GFN1-xTB (tight binding) run on 3C-SiC in No. 216, uniaxial strain ∥ [001]: -2.4% finished: CBM effective mass = 0.44 m0; vs experiment: unstrained SiC (zincblende, F-43m): electron mass = 0.31 m_e
PBEsol run on Ru4GePb in P-6 finished: magnetization M = 0.06 μB/atom
PBEsol run on hexagonal CuSn in No. 191, biaxially strained by +1.2% in the (0001) plane finished: density of states within about 0.2 eV of the Fermi energy = 0.396 states/eV per atom, energy difference ΔE with respect to the unstrained lattice = 1.929 meV per atom, direction-averaged in-plane stress σ_ip (positive for tension) = 1.071 GPa
PET-OMAD-S (machine-learned potential) run on L12 LaPb3, +2% (001) biaxial strain, out-of-plane dimension fixed finished: energy difference ΔE with respect to the unstrained lattice = 6.271 meV per atom, direction-averaged in-plane stress σ_ip (positive for tension) = 1.624 GPa
PBE run on rhombohedral Zr3Mo3Bi2 in No. 155, biaxially strained by -3% in the (0001) plane finished: strain component in the direction normal to (0001) = 3.724 %
GLLB-SC run on rock-salt NaBr in Fm-3m, at 4.5 GPa finished: CBM effective mass = 0.34 m0
PBE run on α-NiS, lattice fixed to that of NiAs finished: calculated energy gap = 0.00 eV; vs experiment: unstrained NiS (hexagonal NiAs-type, low-temperature phase, P63/mmc): band gap = 0.15 eV (single crystal, optical reflectivity)
PBEsol run on orthorhombic Ba3ZrTi2O9 in No. 38, biaxially strained by +1% in the (001) plane finished: mean atomic volume = 13.4 Å³ per atom
PBE run on orthorhombic Cs2AuInCl6 in No. 31, at 4 GPa finished: mean atomic volume = 27.1 Å³ per atom
PBEsol run on cubic HfSi5N8 in No. 216 finished: hole effective mass (harmonic mean over directions) = 1.354 m0
SCAN run on orthorhombic ordered Si0.5Ge0.5 in No. 51 finished: calculated min. direct gap = 0.792 eV
GFN1-xTB (tight binding) run on trigonal LiTi3S6 in No. 164 (remark: doubtful: it relaxed to a cell whose proportions differ from the given one's by over 8%) finished: mean atomic volume = 16.0 Å³ per atom
LDA run on CdTeMoO6, sheet finished: valence band maximum below the vacuum level = 8.33 eV
optB86b-vdW run on Bi2Al2As3Br3, freestanding sheet (remark: doubtful) finished: valence band maximum below the vacuum level = 5.34 eV
PBEsol run on tetragonal W4TaN5 in No. 87, at 3 GPa finished: density of states within about 0.2 eV of the Fermi energy = 0.407 states/eV per atom
MACE-MPA-0 (machine-learned potential) run on half-Heusler TiCoSb finished: mean atomic volume = 17.0 Å³ per atom
WC run on orthorhombic AgCuIn2 in No. 25, at 4 GPa finished: density of states within about 0.2 eV of the Fermi energy = 0.283 states/eV per atom, mean Fermi velocity ⟨v_F⟩ = 9.431 10⁵ m/s
PBEsol run on rhombohedral NaInH4 in No. 166 finished: density of states within about 0.2 eV of the Fermi energy = 0.120 states/eV per atom
HSE06 run on alpha-YbH2, uniaxial strain ∥ [100]: +1% (remark: 4f levels left out) finished: calculated min. direct gap = 5.068 eV
PBEsol run on Sr6SnGeO2 in Pmma, Pmma order with 33% unlike pairs finished: energy difference ΔE with respect to the Imm2 ordered configuration = -1.157 meV per atom
LDA (VWN) run on orthorhombic MnFe7 in No. 65, biaxially strained by +1% in the (010) plane finished: magnetization M = 1.92 μB/atom
PBE run on ZrCuInBi in P4/nmm, +2% biaxial strain in the (001) plane (remark: doubtful) finished: direction-averaged in-plane stress σ_ip (positive for tension) = 2.416 GPa
PBEsol run on trigonal BaLi2S2 in No. 164 finished: enthalpy of formation = -1.62 eV per atom
r2SCAN run on body-centered cubic Na finished: mean atomic volume = 38.5 Å³ per atom; vs experiment: volume = 37.71 Å³/atom (5 K, diffraction)
PBEsol run on Li4PCl in R-3m (remark: doubtful) finished: low-frequency dielectric constant = 31.7
HSE06@PBE run on monoclinic TaNbO5 in No. 10, biaxially strained by +2.4% in the (001) plane finished: calculated energy gap = 4.42 eV
BLYP run on tetragonal NaScTi2O6 in No. 121 finished: hole effective mass (harmonic mean over directions) = 1.040 m0
PBEsol run on monoclinic ordered Hf0.25Ti0.75Si in No. 6 finished: minimum distance from Si to its nearest neighbors = 2.395 Å, longest Si bond length in the first coordination shell = 2.829 Å
PBE+D3(BJ) run on rhombohedral LaZrBr2 in No. 160, biaxially strained by -1% in the (0001) plane finished: mean atomic volume = 28.4 Å³ per atom
LDA run on tetragonal MnFe2Al in No. 139, at 3 GPa finished: maximum local spin moment = 2.006 μ_B
HSEsol run on tetragonal Li4SrSe2I2 in No. 123, uniaxial strain ∥ [110]: -2% finished: calculated min. direct gap = 2.930 eV
PBE run on monoclinic K2FeCoSe4 in No. 5, biaxially strained by -2.4% in the (001) plane finished: longest Se bond length in the first coordination shell = 2.330 Å, strain component in the direction normal to (001) = 0.900 %